When In3GaP4 (space group P-43m) is calculated with PBEsol, the volume is 24.0 Å³/atom.

We ran r2SCAN on WMo (space group R-3m) and found that its volume is 16.3 Å³/atom.

We ran SevenNet-l3i5 (machine-learned potential) on CaHfO2S (space group P4/mmm) and found that its volume is 17.2 Å³/atom.

When CoAuCu (space group P3m1) (P = 2.5 GPa) is calculated with PBE, the volume is 13.8 Å³/atom.

We ran PBEsol on ordered Al2.5In0.5N2As (space group Cm) and found that its volume is 14.6 Å³/atom.

We ran PBEsol on ordered Hf0.75Zr0.25O2 (space group P-42m) (+1% (001) biaxial strain) and found that its volume is 11.0 Å³/atom.

We ran CHGNet 0.3.0 (machine-learned potential) on Ti4CN3 (space group Cmmm) (-2% biaxial strain in the (001) plane) and found that its volume is 9.5 Å³/atom.

We ran r2SCAN+D3(BJ) on Hf2TiS6 (space group C2/m) and found that its volume is 21.1 Å³/atom.

When HfWO5 (space group I4mm) is calculated with PET-OMAD-S (machine-learned potential), the volume is 19.2 Å³/atom.

We ran GFN1-xTB (tight binding) on C3Si (space group P-4m2) and found that its volume is 8.2 Å³/atom.

When Ta2Nb2VN5 (space group C2/m) is calculated with PBEsol, the volume is 10.2 Å³/atom.

When WCl2Br2 (space group Cm) (P = 3 GPa) is calculated with PBE+D3(BJ), the volume is 22.7 Å³/atom.

We ran GFN1-xTB (tight binding) on GaAlP2 (space group Cm) (+1.2% uniaxial strain along [010]) and found that its volume is 22.1 Å³/atom.

We ran PET-OMat-S+D3(BJ) (machine-learned potential) on monoclinic InGaO3 (+1.5% (001) biaxial strain) and found that its volume is 12.9 Å³/atom. As measured, unstrained InGaO3 (P63/mmc) has a volume of 11.42 Å³/atom (diffraction).

When Ta6NbC7 (space group Immm) (-1% (001) biaxial strain) is calculated with r2SCAN, the volume is 11.0 Å³/atom.

When W2B (space group I4/mcm) (-1% (001) biaxial strain) is calculated with PET-OMat-S (machine-learned potential), the volume is 12.3 Å³/atom. Experiment gives unstrained W2B (I4/mcm) a volume of 12.26 Å³/atom (diffraction).

We ran r2SCAN on YHg (space group Pm-3m) and found that its volume is 25.4 Å³/atom. In experiments on YHg (Pm-3m), the volume is 24.92 Å³/atom (diffraction).

We ran PBEsol on ordered W0.25Mo0.75 (space group Cmmm) (under uniaxial strain of -1.5% in the [010] direction) and found that its volume is 15.4 Å³/atom.

When AgInO2 (space group P4/mmm) is calculated with LDA, the volume is 13.8 Å³/atom. In experiments on AgInO2 (R-3m), the volume is 14.63 Å³/atom (diffraction).

When Sr2CuCl4I2 (space group I4/mmm) is calculated with PBE, the volume is 34.8 Å³/atom.

We ran RPBE on Tl2Te5 (space group I4/m) and found that its volume is 43.2 Å³/atom.

We ran PET-OMat-S (machine-learned potential) on NbCoB (space group P-62m) and found that its volume is 11.1 Å³/atom.

We ran LDA on 2H-MoTe2 (space group P63/mmc) and found that its volume is 24.1 Å³/atom. As measured, it has a volume of 24.96 Å³/atom (diffraction).

We ran r2SCAN on TiMoN2 (space group P-3m1) (+0.5% (0001) biaxial strain) and found that its volume is 9.9 Å³/atom.

When MgSiO3 (space group C2/m) (+3% biaxial strain in the (001) plane) is calculated with PBEsol, the volume is 10.5 Å³/atom. Experiment gives unstrained MgSiO3 (Pbca) a volume of 10.41 Å³/atom (diffraction).

When hexagonal V5Si3 is calculated with PET-OMat-S (machine-learned potential), the volume is 13.3 Å³/atom. In the lab, V5Si3 (I4/mcm) shows a volume of 13.21 Å³/atom (diffraction).

We ran GFN1-xTB (tight binding) on B4N3P (space group Pmm2) and found that its volume is 10.3 Å³/atom.

We ran PBEsol on ordered Hf0.5Ti0.5N (space group P4/mmm) (under uniaxial strain of +1.6% in the [110] direction) and found that its volume is 10.6 Å³/atom.

We ran PBEsol on cubic CsSnBr3 (space group Pm-3m) (+1.6% biaxial strain in the (001) plane) and found that its volume is 39.7 Å³/atom.

When Mg6ZnO7 (space group C2/m) (+1% (100) biaxial strain) is calculated with PBEsol, the volume is 9.5 Å³/atom.

When Cs2AgBiBr6 (space group Fm-3m) (-2.4% (001) biaxial strain) is calculated with PET-MAD-S 1.6 (machine-learned potential), the volume is 35.3 Å³/atom.

We ran PBEsol on Pd3Nb2Se8 (space group Pbam) (-1.2% uniaxial strain along [100]) and found that its volume is 21.8 Å³/atom.